Formula; Symmetry; System; Functional; Remark; Static ε_r; lab value
ordered Mg0.4Cd0.6S; R-3m, rhombohedral; -2% biaxial strain in the (10-10) plane; PBEsol; doubtful; 21.3; -
PtN2; Pa-3; +2.4% biaxial strain in the (001) plane, other dimensions held; r2SCAN; -; 23.8; -
Sr3SeTe2; C2/m, monoclinic; -; r2SCAN; -; 10.6; -
rock-salt CaO; Fm-3m, cubic; at 12 GPa; r2SCAN; -; 11.5; CaO (Fm-3m) at ambient pressure: static permittivity 11.1 (infrared dielectric response)
KN3; R-3m, rhombohedral; -; r2SCAN; -; 4.2; KN3 (I4/mcm): static permittivity 6.9
Ba2AlTaO6; Fm-3m, cubic; at 4 GPa; r2SCAN+D3(BJ)-ATM; -; 20.7; -
Li3SbS4; P-43m, cubic; +0.5% biaxial strain in the (001) plane; r2SCAN; -; 6.6; -
CsRbTe; F-43m; -; r2SCAN; -; 5.8; -
MgCdZn3O5; Imm2; -; PBEsol; doubtful; 10.2; -
Ti3Pt3Ge2C; I-4m2, tetragonal; -; PBEsol; doubtful; 25.3; -
BiO2; C2/c, monoclinic; -; PBEsol; -; 30.3; -
ordered MgGeP0.5Sb1.5; C2, monoclinic; -; r2SCAN; doubtful; 14.2; -